First-principles data

Compound & Symmetry & Case & Method & Remark & Result & experiment \\
\hline
cupric sulfide (CuS) & Pmmn, orthorhombic & - & PBE+D3(BJ) & - & formation energy -0.01 eV per atom & CuS (covellite, P63/mmc): formation enthalpy = -53.1 kJ/mol (298.15 K) \\
Ru5Rh & Pmm2 & +4.5% uniaxial strain along [100] & PBEsol & - & density of states within about 0.4 eV of the Fermi level 0.955 states/eV per atom & - \\
LiIn & Pm3̄m, cubic & - & PBE & - & volume 20.1 Å³ per atom & LiIn (Fd-3m): volume = 19.53 Å³/atom (diffraction) \\
Ru₃Cu₂NiAl₆ & Cmmm, orthorhombic & - & PET-OMat-S (machine-learned potential) & - & volume 13.2 Å³ per atom & - \\
Cr₂P₂VO₈ & P2₁/c, monoclinic & - & r2SCAN & - & largest spin moment on one atom 3.720 μB & - \\
ZrSn2S3Se3 & P3m1 & - & rev-vdW-DF2 & doubtful: the gap is so narrow that the bands may be inverted & mean electron effective mass 0.48 electron masses & - \\
HfPdSi₂ & Pmma, orthorhombic & - & PBE & - & formation energy -0.52 eV per atom & - \\
TaNbO₅ & Pmm2, orthorhombic & +0.5% [001] uniaxial strain & PBE & - & volume 12.8 Å³ per atom & - \\
Zn3SiO5 & P4/nmm & +1% biaxial strain in the (001) plane, other dimensions held & rigid-ion Morse (force field) & - & energy relative to the unstrained cell 2.296 meV/atom; mean in-plane stress, positive in tension 3.454 GPa & - \\
VNiI2F & C2/m & - & PBEsol & - & density of states within about 0.4 eV of the Fermi level 0.746 states/eV per atom; largest spin moment on one atom 1.809 μB & - \\
gallium tantalate (GaTaO₄) & I4₁/amd, tetragonal & - & MACE-MPA-0 (machine-learned potential) & - & formation energy -2.50 eV per atom & - \\
SrCaPt₃O₈ & R3m, rhombohedral & - & r2SCAN & - & hole mass (harmonic mean over directions) 2.584 m_e & - \\
Co2SiO4 & Fd-3m & +0.5% biaxial strain in the (001) plane & PBE & - & density of states within about 0.4 eV of the Fermi level 0.599 states/eV per atom; spin polarisation near the Fermi level -98.04 %; largest spin moment on one atom 2.594 μB; energy relative to the unstrained cell 0.408 meV/atom; mean in-plane stress, positive in tension 1.523 GPa & unstrained Co2SiO4 (olivine, Pnma): ordered moment = 3.37 μB (single crystal, for Co, 2.5 K, Co2 site (x,1/4,z), total moment, single-crystal neutron diffraction) \\
HfSnC2 & Cm & - & PBE & - & lattice constant a 6.287 Å; lattice constant b 10.94 Å; lattice constant c 5.661 Å; density 8.218 g/cm³; mean distance to the nearest neighbour 2.185 Å; β of the conventional cell 90.07 ° & - \\
VS2 & - & sheet, +1.5% uniaxial strain in its plane, at right angles to a shortest lattice vector & revPBE & without LO-TO splitting & highest zone-center phonon frequency 410 cm⁻¹ & - \\
InPbSe₂ & P4/mmm, tetragonal & - & AM05 & - & calculated band gap 0.00 eV & - \\
cuprite (dicopper oxide) & - & - & LDA & - & hole mass (harmonic mean over directions) 0.427 m_e & hole mass = 0.575 m_e (cuprite, time-resolved cyclotron resonance) \\
PbTiO3 & Amm2 & +2% biaxial strain in the (001) plane & PBE & - & calculated band gap 2.35 eV & - \\
GaB₂N₂P & P3m1, trigonal & under 5 GPa & PW91 & - & hole mass (harmonic mean over directions) 0.373 m_e & - \\
ordered Cd₀.₆Hg₀.₄Se & I4̄m2, tetragonal & biaxial ε_∥ = -1.2%, (110) plane & PET-OMat-S (machine-learned potential) & - & volume 30.0 Å³ per atom & - \\
ordered Hg₀.₂₅Zn₀.₇₅S & P3m1, trigonal & biaxial ε_∥ = +1%, (101̄0) plane & PBEsol & - & calculated smallest direct gap 0.731 eV & - \\
TiV2NbS8 & Cmm2 & - & LDA & - & density of states within about 0.4 eV of the Fermi level 0.630 states/eV per atom & - \\
Rh2Cu & I4/mcm & +1% biaxial strain in the (100) plane & WC & - & calculated band gap 0.00 eV & - \\
YInAl₆O₁₂ & P1, triclinic & - & PBE & - & formation energy -2.79 eV per atom & - \\
AuCu₅Sn₆ & P3̄m1, trigonal & -0.75% [0001] uniaxial strain & PBEsol & - & density of states within about 0.4 eV of the Fermi level 0.321 states/eV per atom; energy relative to the unstrained cell 0.555 meV/atom; uniaxial stress, positive in tension -1.080 GPa & - \\
Na₄Cd₂CS₂ & P4/mmm, tetragonal & lattice fixed to that of Na₄Mg₂CS₂ & PBEsol & - & density of states within about 0.2 eV of the Fermi level 0.382 states/eV per atom & - \\
AgTa₂Sb₃ & P4̄m2, tetragonal & - & LDA & - & density of states within about 0.2 eV of the Fermi level 0.503 states/eV per atom & - \\
NaAs & P2₁2₁2₁, orthorhombic & under 2 GPa & LDA & doubtful: the cell may not be fully relaxed & calculated smallest direct gap 0.596 eV & - \\
Ta3Nb3CN5 & Cm & +0.8% biaxial strain in the (001) plane & PBEsol & - & density of states within about 0.4 eV of the Fermi level 0.276 states/eV per atom; energy relative to the unstrained cell 2.739 meV/atom; mean in-plane stress, positive in tension 5.353 GPa & - \\
ordered Ga₀.₇₅Al₀.₂₅As & P3m1, trigonal & -0.75% [0001] uniaxial strain & MACE-MPA-0+D3(BJ) (machine-learned potential) & - & volume 22.8 Å³ per atom & - \\
NaLaSn₂O₆ & I4̄2m, tetragonal & - & WC & - & volume 13.2 Å³ per atom & - \\
BiAsS₃ & - & 2D sheet & PBEsol & - & mean distance to the nearest neighbour 2.439 Å; height between the outermost atoms 4.910 Å; lattice constant a 3.751 Å; lattice constant b 10.64 Å; mean distance from the As site to its 3 nearest neighbours 2.393 Å & - \\